Simulation summary

1. CaCuO2 in P4/mmm: DFT (r2SCAN) bulk modulus 137 GPa [expt.: bulk modulus 96 GPa]
2. Ca₁₃Ir₂ in P1̄, No. 2: DFT (r2SCAN) modulus of rigidity 12 GPa, Young's modulus (Y) 29 GPa